Crystal  Space group  Case  observed  Method  Remark  Volume [Å³ per atom]
laitakarite (Bi4Se3)  -  -  volume 30.08 Å³/atom (diffraction)  GFN1-xTB (tight binding)  -  27
body-centered cubic silver phosphate  -  -  volume 13.68 Å³/atom (diffraction)  DFT-r2SCAN  -  14
Cd2OTe  I-42d  -1.5% biaxial strain in the (100) plane  -  DFT-r2SCAN  -  24
Ga4SeS3  C2/m, monoclinic  50% unlike-species pairs, C2/m ordering  -  r²SCAN+D3(BJ)  -  22
intermetallic YAuPb  P63/mmc, hexagonal  -  YAuPb (F-43m): volume 25.39 Å³/atom (diffraction)  rev-vdW-DF2  doubtful: it relaxed to a cell whose proportions differ from the given one's by over 8%  24
Li5PSe  P4/mmm, tetragonal  -  -  PET-OMat-S (machine-learned potential)  -  15
Zr2N2Te  P-3m1, trigonal  ε_[11-20] = -0.75%, uniaxial  -  DFT-r2SCAN  -  17
Ca6In2O (calcium indium oxide)  Fm-3m, cubic  (110) plane strained biaxially by -1%  -  SevenNet-0 (machine-learned potential)  -  28